Zn₃Al in C2/m, No. 12, (010) plane strained biaxially by +2%; DFT-LDA; volume: 14.4 A^3/atom
CrTaF₆ in Fm3̄m, No. 225; DFT (PBEsol); lowest zone-center optical phonon frequency (negative if imaginary): -47.53 cm⁻¹
Sn₃Si₂ in Imm2, No. 44; DFT (PBEsol); isotropic aggregate V_S: 2.542 km/s; elastic-constant Debye temperature T_D: 276.1 K
Hg₄As₅P₃ in P1, No. 1; r2SCAN+D4 (remark: doubtful); directionally averaged hole effective mass (harmonic mean): 0.494 m_0
LaPtSb in F-43m; DFT-LDA; computed band gap: 0.36 eV
ZrTaIr₆ in P4/mmm, No. 123; hybrid DFT (HSE06); computed band gap: 0.00 eV
KSbO₂ in C2/c, No. 15; BEEF-vdW; volume: 20.3 A^3/atom
CuSCO₃F₃ in R3̄, No. 148; SevenNet-0+D3(BJ) (machine-learned potential); volume: 12.1 A^3/atom
TiTa₂Mo in Fm3̄m, No. 225; DFT (r2SCAN); λ_e-ph: 1.167; electron mean free path λ (300 K): 2.084 nm
orthorhombic FeSe₂, under 2 GPa; DFT (r2SCAN); modulus of rigidity (Hill average): 105.7 GPa; polycrystalline Young's modulus (Hill): 251.7 GPa; Poisson's ratio (Voigt–Reuss–Hill average): 0.190; v_L (polycrystal): 6.150 km/s; isotropic aggregate V_S: 3.803 km/s
CaMgZn in I4mm; PET-OMat-S (machine-learned potential); formation energy from the elements: -0.14 eV per atom
BaLuTe₂ in P4/mmm, No. 123; DFT (PBEsol) (remark: without LO-TO splitting); highest phonon wavenumber at q = 0 (without LO–TO splitting): 176 cm⁻¹
HfZrN₂O in I4mm, No. 107; MACE-MPA-0 (machine-learned potential) (remark: without LO-TO splitting); highest phonon wavenumber at q = 0 (without LO–TO splitting): 656 cm⁻¹
V₂CuC in R3̄m, No. 166, at the lattice parameters of V₂RhC; DFT (r2SCAN); computed band gap: 0.00 eV
B₇NP₆ in R3, No. 146; TASK; computed minimum direct band gap: 2.938 eV
Mg3Pd4In2 in P-3m1; DFT-LDA; volume: 16.1 A^3/atom
RuNi2Al3 in P4/mmm; PET-OMat-S (machine-learned potential); elastic constant C44: 106.0 GPa; Poisson's ratio (Voigt–Reuss–Hill average): 0.271; v_L (polycrystal): 6.605 km/s; isotropic aggregate V_S: 3.701 km/s; elastic-constant Debye temperature T_D: 527.1 K
VGe2 in P6222; DFT (r2SCAN); volume: 14.4 A^3/atom
Al₂PAs in P4̄m2, No. 115, under 8 GPa; DFT (PBEsol); lowest zone-center optical phonon frequency (negative if imaginary): 89.61 cm⁻¹
Be3ZnO4 in I-42m; SOGGA; volume: 7.9 A^3/atom
Mo₂Co₃Ni in P6̄m2, No. 187; DFT (PBEsol) (remark: doubtful); density of states N(E) averaged over approximately E_F ± 0.2 eV: 1.117 states/eV per atom; spin polarisation in the vicinity of the Fermi level: -20.85 %; highest spin moment of any atom: 0.953 μB
BaAuAs₂ in Cmcm, No. 63; optB88-vdW; density of states N(E) averaged over approximately E_F ± 0.2 eV: 0.409 states/eV per atom
In₃Ni₂ in Immm, No. 71; DFT-LDA; volume: 17.3 A^3/atom [lab value: In3Ni2 (P-3m1): volume = 17.65 Å³/atom (diffraction)]
Sn₃GeO₄ in P1, No. 1; r2SCAN+rVV10; maximum zone-centre phonon frequency ω_max of the modelled cell: 577.7 cm⁻¹; formation energy referenced to the Pca21 phases of GeO and SnO: -6.891 meV atom⁻¹
NbTi₂CN₂ in Amm2, No. 38; hybrid DFT (HSE06) (remark: doubtful: it includes the strain energy of another functional's geometry); formation energy from the elements: -0.95 eV per atom
HfPb₂GeO₈ in Cmm2, No. 35; DFT (PBEsol); formation energy from the elements: -1.70 eV per atom
SnSi2Ge3 in P3m1; MS-B86bl; volume: 23.8 A^3/atom
Mg3Cu2In in P4/mmm, +1.5% biaxial strain in the (001) plane, other dimensions held; SCAN; density of states N(E) averaged over approximately E_F ± 0.2 eV: 0.290 states/eV per atom
GaIn₂BP₄ in Amm2, No. 38; hybrid DFT (HSE06); crystal density: 4.423 g cm⁻³; avg. NN distance r_NN: 2.233 Å; a-axis length: 3.820 Å; b lattice parameter: 7.631 Å; unit-cell edge length c: 11.18 Å; average distance from In to its 4 nearest neighbors: 2.512 Å
InAlSe₃ in C2/m, No. 12, under 1.5 GPa; rVV10 (remark: without LO-TO splitting); highest phonon wavenumber at q = 0 (without LO–TO splitting): 371 cm⁻¹
Ba₂FeO₂F₂ in I4/mmm, No. 139; PET-OMat-S (machine-learned potential); elastic constant C44: 35.48 GPa; Poisson's ratio (Voigt–Reuss–Hill average): 0.284; v_L (polycrystal): 4.760 km/s; isotropic aggregate V_S: 2.612 km/s; elastic-constant Debye temperature T_D: 330.6 K
Na₂HfBr₂I₄ in C2/m, No. 12; hybrid DFT (HSE06) (remark: without LO-TO splitting); highest phonon wavenumber at q = 0 (without LO–TO splitting): 192 cm⁻¹